With r2SCAN+SOC, we obtain for a Zn atom occupying a Cu lattice site (Zn(Cu)) in tetragonal Ca₃Cu₂ (space group P4/mbm) (1 in 12) (remark: doubtful: it includes the strain energy of another functional's geometry) a ΔE_sub of -0.36 eV.
With r2SCAN+D3(BJ), we obtain for a (001)-oriented surface of cubic hafnium disulfide (space group Fd-3m) (5.1 Å film) a VBM depth below vacuum of 6.20 eV.
With r²SCAN, we obtain for a P atom occupying a N lattice site (P(N)) in cubic V₃Ga₂N (space group P4₁32) (1 in 4) an a-axis length of 6.668 Å, an average distance from the impurity site to the 6 nearest atoms of 2.292 Å and a volumetric strain based on volume per atom of 5.170 %.
Calculations on tetragonal cesium superoxide with CHGNet 0.3.0 (machine-learned potential) yield an atomic volume of 25.5 A^3/atom. In experiments on it, the volume is 24.55 Å³/atom (diffraction).
With SevenNet-l3i5 (machine-learned potential), we obtain for the neutral F self-interstitial (Fᵢ) in trigonal CsHgAlF₆ (space group P312) (27-atom cell, from the pure elements) an E_f of -0.82 eV.
Calculations on orthorhombic RbCO (space group Fmmm) with revTPSS yield a computed energy band gap of 2.42 eV.
With SCAN+rVV10, we obtain for a Na atom occupying a Zr lattice site (Na(Zr)) in tetragonal barium zirconate (space group I4/mcm) (1 in 8) a total spin moment ms of the cell of 2.981 μB and a largest single-site spin moment (m_max) of 0.347 μB.
With HSE, we obtain for the (100) surface of Cs2MgBr4 (space group I4/mmm) (5.4 Å film) an E_surf of 0.11 J m⁻².
With r2SCAN-L, we obtain for a neutral F monovacancy (V(F)) (site 3 of 3) in monoclinic chromium pentafluoride (space group C2/c) (36-atom cell, Cr-rich) (remark: doubtful: it includes the strain energy of another functional's geometry) an E_f of -2.04 eV.
With HSE, we obtain for a neutral Se monovacancy (V(Se)) in a sheet of CaMgP₂Se₆ (30-atom cell) (remark: doubtful) an electron affinity of 3.74 eV.
Calculations on thortveitite-type scandium pyrogermanate with HSE yield a computed widest band gap in the vicinity of the Fermi level of 6.367 eV and a computed E_gap (HOMO-LUMO) of 6.367 eV.
With DFT-LDA, we obtain for a two-dimensional (2D) nanosheet of monoclinic KOsOBr₄ (space group C2/m) (1 layer) a work function φ of 6.54 eV.
With HLE16, we obtain for a two-dimensional (2D) nanosheet of monoclinic ordered SnS₀.₅Se₁.₅ (space group Cm) (1 layer) (remark: doubtful) a VBM depth below vacuum of 7.63 eV.
With r²SCAN, we obtain for a Hf atom occupying a Sc lattice site (Hf(Sc)) in rhombohedral Sc₂PBi (space group R-3m) (1 in 14) an a-axis length of 3.926 Å, a lattice constant c of 20.20 Å, an average distance from the impurity site to the 3 nearest atoms of 2.621 Å and a volumetric strain based on volume per atom of -0.437 %.
With GGA-PBEsol, we obtain for cubic Mg₃BeC₂ (space group Pn-3m) an ω_max(Γ) of the simulation cell of 578.0 1/cm.
With GGA-PBEsol, we obtain for a Mo atom occupying a vanadium lattice site (Mo(V)) in cubic V₃Cu (space group Pm-3n) (1 in 24) a DOS within ~0.4 eV of EF of 1.355 states/eV per atom, a spin polarisation of the electronic states near the Fermi level of 3.30 %, a total spin moment ms of the cell of 4.919 μB and a largest single-site spin moment (m_max) of 0.184 μB.